Calculated properties

* Au8Ga2Sb in C2/m: hybrid DFT (HSE06) calculated band gap 0.00 eV
* tetragonal Zr3Pd4P2As2 in #121: rMGGAC (remark: doubtful: the result may owe much to the strain of another method's geometry) calculated band gap 0.50 eV
* (100) tetragonal CuCd2InS4 surface in #121, d_slab = 8.5 Å: hybrid DFT (HSE06) calculated band gap 1.96 eV
* triclinic PtTeCl2 in #2, atomically thin sheet, 4-layer stack: N12-SX calculated band gap 1.91 eV
* (10-10) hexagonal CaCuSn surface in #189, d_slab = 19.1 Å: hybrid DFT (HSE06) calculated band gap 0.00 eV
* Mg2Cd3Se2Te3 in Imm2, (100) surface, 4.5 Å film: hybrid DFT (HSE06) calculated band gap 2.75 eV
* orthorhombic ordered In0.8Ga0.2Te0.8Se0.2 in #44: DFT (r2SCAN) calculated band gap 0.00 eV
* hexagonal LaNi4Ga6 in #187: OFR2 calculated band gap 0.00 eV
* rhombohedral Ba2NiCu in #160: hybrid DFT (HSE06) calculated band gap 0.00 eV
* trigonal Cs2PbCl6 in #164: r2SCAN+D3(BJ) calculated band gap 1.92 eV
* (010) orthorhombic CrMoAs2 surface in #26, d_slab = 18.7 Å: hybrid DFT (HSE06) calculated band gap 0.00 eV
* orthorhombic LaI3 in #63, atomically thin sheet, 1L nanosheet: HSE06+D3(BJ) calculated band gap 3.06 eV [expt.: bulk LaI3 (Cmcm): band gap = 3.3 eV]
* orthorhombic RaAg2SiSe4 in #23: DFT (r2SCAN) calculated band gap 0.94 eV
* cubic Mn4Co8Pb3Sb in #221: DFT (r2SCAN) calculated band gap 0.00 eV
* WGeAs in C2/m, (010) surface, 9.8 Å film: TASK calculated band gap 0.00 eV
* (010) monoclinic ordered In0.2Al0.8P0.2As0.8 surface in #8, d_slab = 4.0 Å: hybrid DFT (HSE06) calculated band gap 2.63 eV
* (100) orthorhombic Co3Si surface in #63, d_slab = 9.3 Å: BLYP calculated band gap 0.00 eV [expt.: bulk Co3Si (phase not stated): band gap = 0 eV (metallic, no gap)]
* (100) tetragonal NiCu2Al surface in #139, d_slab = 5.3 Å: DFT (r2SCAN) calculated band gap 0.00 eV
* SrCaAg2, (110) film, about 11 Å thick, with Ba for the outermost Ca: DFT (r2SCAN) calculated band gap 0.00 eV
* (10-10) hexagonal CsMnBr3 surface in #194, d_slab = 13.1 Å: DFT (PBEsol) (remark: not the ground state) calculated band gap 0.94 eV
* (100) tetragonal MgLaZn2In surface in #119, d_slab = 8.8 Å: HSE12+SOC calculated band gap 0.00 eV
* MgSc2Au2 in P4/mbm, (100) surface, 19.1 Å film: optB86b-vdW calculated band gap 0.00 eV
* trigonal Ba3Zr2PbO9 in #164: mBEEF calculated band gap 3.08 eV
* (100) triclinic SrCl4 surface in #2, d_slab = 5.1 Å: hybrid DFT (HSE06) calculated band gap 4.47 eV
* (100) tetragonal BaAu2Sn2 surface in #129, d_slab = 7.1 Å: DFT (r2SCAN) calculated band gap 0.00 eV
* (11-20) trigonal Cs2LiIrBr6 surface in #164, d_slab = 11.2 Å: HISS calculated band gap 3.63 eV
* SrCaAg3 in Cmcm, (001) surface, 9.3 Å film: DFT (PBEsol) calculated band gap 0.00 eV
* Cs2Li3At5 in C2/m, (010) surface, 7.2 Å film: TASK (remark: doubtful) calculated band gap 5.09 eV
* Sc3MnAl3Si2 in P-62m, (10-10) surface, 17.1 Å film: hybrid DFT (HSE06) (remark: not the ground state) calculated band gap 0.00 eV
* KNaPdS2 in Cmc21: HISS calculated band gap 2.80 eV
* Pt10PbGeP2 in I4/mmm: HSEsol calculated band gap 0.00 eV
* (100) orthorhombic MgRuGa surface in #38, d_slab = 6.3 Å: DFT (r2SCAN) calculated band gap 0.00 eV